DFT results

## Al3PAs2 (P3m1)
LDA (VWN) results
hole mass (harmonic mean over directions): 0.261 m_e

## Ga₂AlNSb₂ (I4̄m2)
PET-MAD-S 1.6 (machine-learned potential) results
lowest optical phonon at the zone centre (negative if imaginary): 45.46 cm⁻¹

## BiSbTe₃ (R3̄m), uniaxial [11̄00] strain of +1.5%
PBE+D3(BJ) results
energy relative to the unstrained cell: 1.121 meV/atom
uniaxial stress, positive in tension: 0.748 GPa

## Mn6Ni2CN (P4/mmm)
revPBE results
net magnetic moment: 1.8 μB/atom

## Sn9Si7 (Cm), +2.4% biaxial strain in the (001) plane
DFT (r2SCAN) results
volume: 29 Å³/atom

## GeP, isolated sheet, ε_biax = +0.75% in plane
WC results
electron affinity: 4.0 eV

## ordered SnS₁.₂₅Se₀.₇₅, isolated sheet
HSE06@PBE results
remark: doubtful
electron affinity: 4.9 eV

## Au₄N₃Cl₃ (C2), uniaxial [010] strain of +2%
DFT (r2SCAN) results
computed smallest direct gap: 0.926 eV

## ordered W₀.₅Mo₀.₅O₃ (P42₁2)
DFT (r2SCAN) results
formation energy: -2.2 eV/atom

## InGaAlP3 (P3m1)
DFT (LDA) results
computed smallest direct gap: 1.032 eV

## Ga₂Al₄PAs₅ (Cm)
GFN1-xTB (tight binding) results
volume: 22 Å³/atom

## ZnGeO₂ (P4mm)
DFT (LDA) results
mean electron effective mass: 0.99 m_e

## SrPb₃ (Pm3̄m)
SevenNet-0 (machine-learned potential) results
lowest optical phonon at the zone centre (negative if imaginary): 17.64 cm⁻¹

## alpha-quartz SiO₂ (P3₂21)
GW (G₀W₀@PBE) results
computed smallest direct gap: 9.346 eV
experimental value: SiO2 (P42/mnm): optical gap 8.75 eV (single crystal, 290 K, optical absorption threshold)

## Y₂GeSiO₇ (C2/m), uniaxial [100] strain of -2%
PET-OMAD-S (machine-learned potential) results
energy relative to the unstrained cell: 1.768 meV/atom
uniaxial stress, positive in tension: -2.074 GPa

## ordered Mo₀.₅W₀.₅Te₂, isolated sheet, ε_biax = -0.75% in plane
DFT (LDA) results
energy relative to the unstrained cell: 1.534 meV/atom
mean in-plane stress, positive in tension: -0.901 N/m

## ZrTiO4 (I-4m2), -3% biaxial strain in the (001) plane, other dimensions held
MACE-MPA-0+D3(BJ) (machine-learned potential) results
remark: without LO-TO splitting
highest zone-center phonon frequency: 724 cm-1
experimental value: unstrained ZrTiO4 (alloy, Pbcn): highest zone-centre phonon 799 cm⁻¹ (Raman spectroscopy)

## BaCaTi₂O₆ (P4mm)
rigid-ion Morse (force field) results
remark: doubtful: it relaxed to a cell whose proportions differ from the given one's by over 8%
volume: 12 Å³/atom

## zinc-blende GaAs (F-43m), at 4 GPa
HSE06@PBE results
computed band gap: 1.4 eV
experimental value: GaAs (F-43m) at ambient pressure: band gap 1.4 eV (300 K)

## ThHg2 (P63/mmc)
DFT (r2SCAN) results
density of states within about 0.2 eV of the Fermi level: 0.298 states/eV per atom

## Hf₃Sn₃N₈ (R3̄m)
MACE-MPA-0 (machine-learned potential) results
shear modulus (Hill average): 77.36 GPa
Young's modulus (Hill average): 200.1 GPa
elastic constant C11: 298.4 GPa
elastic constant C12: 116.0 GPa
elastic constant C13: 88.63 GPa
elastic constant C33: 274.2 GPa

## TaNb3 (Fm-3m), +2% biaxial strain in the (001) plane
PW91 results
computed band gap: 0.0 eV

## LuYAl₂O₆ (Imm2), lattice parameters set to LaYAl₂O₆ values
DFT-PBEsol results
computed band gap: 4.3 eV

## HFeO2 (P-1)
DFT-PBEsol results
net magnetic moment: 0.0 μB/atom